Simulation summary

When a neutral palladium-on-aluminum antisite defect (PdAl) (13-fold site) in LaRuPd₂Al₄ (R-3m, No. 166) (32-atom cell, from the pure elements) is calculated with r2SCAN, the energy of formation is 1.39 eV.
When InAl₄AsSb₄ (R3m, No. 160) is calculated with r²SCAN+D3(BJ)-ATM, the hole conductivity effective mass (directional harmonic mean) is 0.194 m₀.
When a zinc dopant on a gallium site (ZnGa) (site 1 of 3) in InGa₃S₄ (R3m, No. 160) (1 in 12) is calculated with HSE06+D3(BJ) (remark: doubtful: it includes the strain energy of another functional's geometry), the substitutional energy is 1.20 eV.
We ran PBEsol on the (110) surface of AgInSn2 (P4/mmm) (11.7 Å film) and found that its surface energy per unit area is 0.50 J/m2.
We ran LDA on a neutral sulfur-on-indium antisite defect (SIn) (site 2 of 2) in In₂Ga₂S₃Se (R3m, No. 160) (32-atom cell) (remark: doubtful) and found that its total magnetization of the cell is 0.000 μ_B and its maximum local spin moment is 0.000 μ_B.
When SnSi4CGe4 (I-4m2) is calculated with PBEsol, the cell parameter a is 3.799 angstrom and the unit-cell parameter c is 27.45 angstrom.
We ran BLYP on a zinc dopant on an aluminum site (ZnAl) in cubic TiAl₃ (1 in 24) and found that its electronic density of states near the Fermi level (within about 0.4 eV) is 0.532 states/eV per atom.
When a neutral Cu vacancy (site 3 of 3) in MgCu9Sn2 (C2/m) (36-atom cell) is calculated with r2SCAN, the electronic density of states near the Fermi level (within about 0.4 eV) is 0.337 states/eV per atom.
When a bismuth dopant on a platinum site (Bi_Pt) (site 4 of 4) in VPt₄S₃Se₇ (Cm, No. 8) (25% Bi) is calculated with HSE12s, the total magnetization of the cell is 1.603 μ_B and the maximum local spin moment is 1.934 μ_B.
When a neutral molybdenum monovacancy (VMo) in A15 Mo₃Ge (32-atom cell) is calculated with SCAN, the electronic density of states near the Fermi level (within about 0.4 eV) is 0.491 states/eV per atom.
We ran HSE06 on Cl substituting for S (site 3 of 3) in W2Mo2S3Te5 (P3m1) (1 in 12) and found that its theoretical highest occupied to lowest unoccupied eigenvalue gap is 0.000 eV.
When a tin dopant on an indium site (SnIn) (site 1 of 2) in In₂Al₄N₃P₃ (P1, No. 1) (1 in 4) is calculated with PBEsol, the electronic density of states near the Fermi level (within about 0.4 eV) is 0.151 states/eV per atom.
We ran PBEsol on Mg₄ZrNb₃N₈ (R-3m, No. 166) and found that its electronic density of states near the Fermi level (within about 0.4 eV) is 0.275 states/eV per atom.
We ran PBEsol on a neutral interstitial hydrogen atom (Hᵢ) in K₂IrF₆ (P-3m1, No. 164) (27-atom cell, from the pure elements) and found that its energy of formation is -0.43 eV.
When P substituting for N (next to 5 Ta) in Ta5MoN6 (P31m) (1 in 18) is calculated with HSE06, the substitutional energy is 4.21 eV.
We ran HSE06 on a freestanding sheet of OsTlOCl₄ (C2/m, No. 12) (1 layer) (remark: doubtful) and found that its work function Φ is 6.99 eV.
We ran r²SCAN+D3(BJ) on a neutral sulfur monovacancy (VS) (site 2 of 4) in TaW₂S₄Se₂ (Cm, No. 8) (27-atom cell) and found that its electronic density of states near the Fermi level (within about 0.4 eV) is 0.310 states/eV per atom.
When PdAuIn₂ (P-3m1, No. 164) is calculated with PBEsol, the lowest zone-center optical phonon frequency (negative if imaginary) is 93.65 1/cm.
We ran r2SCAN on La₃Au₂ (Fmmm, No. 69) and found that its electronic density of states near the Fermi level (within about 0.4 eV) is 1.014 states/eV per atom, its Hill shear modulus is 18.38 GPa, its Hill-averaged Young's modulus is 47.65 GPa, its VRH Poisson's ratio is 0.297, its polycrystalline longitudinal sound velocity is 2.608 km/s and its S-wave velocity of the polycrystalline material is 1.402 km/s.
When a neutral Cr-on-Nb antisite in NbCr (Pm-3m) (32-atom cell) is calculated with r2SCAN, the electronic density of states near the Fermi level (within about 0.4 eV) is 0.992 states/eV per atom.
Experimentally, undoped Sr3Ti2O7 (I4/mmm) has a band gap of 3.44 eV (powder, 295 K, diffuse reflectance). We ran HSE06 on a tungsten dopant on a strontium site (WSr) (12-fold site) in n = 2 Ruddlesden–Popper Sr₃Ti₂O₇ (1 in 12) (remark: doubtful: the moment doesn't fit the electron count, so bands are partly filled on this k-mesh) and found that its theoretical widest band gap in the vicinity of the Fermi level is 2.206 eV, its theoretical highest occupied to lowest unoccupied eigenvalue gap is 0.000 eV, its total magnetization of the cell is 3 μ_B and its maximum local spin moment is 1.650 μ_B.
We ran PBEsol on a neutral Ga vacancy (site 4 of 7) in InGa7As3Sb5 (Pm) (32-atom cell, from the pure elements) and found that its energy of formation is 1.67 eV.
We ran PBEsol on C substituting for P (next to 2 Ga and 2 In) in In3Ga2P2As3 (Cm) (1 in 6) and found that its substitutional energy is 2.95 eV.
When a neutral interstitial oxygen atom (Oᵢ) in Ba₄SrB₃N₆ (Im-3m, No. 229) (28-atom cell) is calculated with LDA, the electronic density of states near the Fermi level (within about 0.4 eV) is 0.001 states/eV per atom.